Computed values

Task: estimate the GGA-PBEsol result for NbNi9Ga2 (P4/mmm).
Answer: unit cell dimension a 3.576 angstrom, lattice parameter c 10.57 angstrom, crystal density 9.346 g/cm^3, average nearest-neighbor distance 2.494 angstrom, shortest Nb nearest-neighbour distance 2.529 angstrom and maximum first-shell Nb–neighbour separation r<sub>max</sub> 2.538 angstrom

Task: estimate the rev-vdW-DF2 result for GeSi<sub>3</sub>C<sub>3</sub>Sn (P3m1) (at 4.5 gigapascals).
Answer: unit cell dimension a 3.062 angstrom, lattice parameter c 13.36 angstrom, crystal density 4.767 g/cm^3, average nearest-neighbor distance 1.992 angstrom, shortest Ge nearest-neighbour distance 2.468 angstrom and maximum first-shell Ge–neighbour separation r<sub>max</sub> 2.468 angstrom

Q: What does GGA-PBEsol give for M'-YTaO4 (P2/c) (-2.25% biaxial strain in the (001) plane)?
A: The unit cell dimension a is 4.990 angstrom, the lattice parameter b is 5.300 angstrom, the lattice parameter c is 5.365 angstrom, the crystal density is 7.861 g/cm^3, the average nearest-neighbor distance is 1.967 angstrom and the shortest Ta nearest-neighbour distance is 1.866 angstrom.
In experiments on YTaO4 (M' monoclinic, P2/c), the density is 7.55 g/cm³ (lightly doped phosphor). In experiments on YTaO4 (P2/c), a = 5.109, c = 5.296 Å (powder, synchrotron X-ray diffraction, on the paper's own axes).

Task: estimate the rev-vdW-DF2 result for MoWSSe3 (P3m1).
Answer: unit cell dimension a 3.268 angstrom, lattice parameter c 12.88 angstrom, crystal density 7.650 g/cm^3, average nearest-neighbor distance 2.502 angstrom, shortest Se nearest-neighbour distance 2.539 angstrom and maximum first-shell Se–neighbour separation r<sub>max</sub> 2.541 angstrom

Q: What does GGA-PBEsol give for rutile hafnium oxide (uniaxial [110] strain of +2%)?
A: The unit cell dimension a is 4.862 angstrom, the lattice parameter c is 3.178 angstrom, the crystal density is 9.307 g/cm^3, the average nearest-neighbor distance is 2.078 angstrom, the shortest Hf nearest-neighbour distance is 2.071 angstrom and the maximum first-shell Hf–neighbour separation r<sub>max</sub> is 2.114 angstrom.
Experimentally, unstrained HfO2 (phase not stated) has a density of 10.01 g/cm³.

Task: estimate the r²SCAN result for stannite-type HgCu<sub>2</sub>GeS<sub>4</sub> (ε<sub>biax</sub> = +1% in the (001) plane).
Answer: unit cell dimension a 5.564 angstrom, lattice parameter c 10.35 angstrom, crystal density 5.478 g/cm^3, average nearest-neighbor distance 2.309 angstrom, shortest Ge nearest-neighbour distance 2.255 angstrom and maximum first-shell Ge–neighbour separation r<sub>max</sub> 2.255 angstrom
As measured, unstrained HgCu2GeS4 (stannite, I-42m) has a = 5.49, c = 10.55 Å (300 K) and a density of 5.53 g/cm³ (300 K, X-ray).

Q: What does GGA-PBE give for Al<sub>2</sub>Mn<sub>5</sub>B<sub>2</sub>C (R-3m)?
A: The unit cell dimension a is 2.891 angstrom and the lattice parameter c is 44.70 angstrom.

Q: What does GGA-PBEsol give for SrZrI2 (P-3m1)?
A: The unit cell dimension a is 3.772 angstrom, the lattice parameter c is 9.247 angstrom, the crystal density is 6.304 g/cm^3 and the average nearest-neighbor distance is 3.075 angstrom.

Q: What does LDA give for Ge<sub>2</sub>Si (Pmn2<sub>1</sub>) (uniaxial [001] strain of -4.5%)?
A: The unit cell dimension a is 3.977 angstrom, the lattice parameter b is 11.94 angstrom, the lattice parameter c is 5.282 angstrom, the crystal density is 4.589 g/cm^3, the average nearest-neighbor distance is 2.377 angstrom and the shortest Ge nearest-neighbour distance is 2.368 angstrom.

Task: estimate the GGA-PBEsol result for WMoB4 (R-3m) (-1.5% biaxial strain in the (10-10) plane).
Answer: unit cell dimension a 3.006 angstrom, lattice parameter c 41.09 angstrom, crystal density 10.13 g/cm^3, average nearest-neighbor distance 1.914 angstrom, shortest W nearest-neighbour distance 2.186 angstrom and maximum first-shell W–neighbour separation r<sub>max</sub> 2.361 angstrom

Q: What does GGA-PBE give for AlGaY<sub>2</sub>N<sub>4</sub> (P3m1) (at 3 gigapascals)?
A: The unit cell dimension a is 3.493 angstrom, the lattice parameter c is 10.95 angstrom, the crystal density is 4.745 g/cm^3 and the average nearest-neighbor distance is 2.004 angstrom.

Task: estimate the GGA-PBE result for ordered Sn<sub>0.25</sub>Si<sub>0.25</sub>Ge<sub>0.5</sub> (C2/m) (ε<sub>biax</sub> = +2% in the (001) plane).
Answer: unit cell dimension a 14.16 angstrom, lattice parameter b 4.244 angstrom, lattice parameter c 7.155 angstrom, crystal density 4.591 g/cm^3, average nearest-neighbor distance 2.507 angstrom and shortest Ge nearest-neighbour distance 2.430 angstrom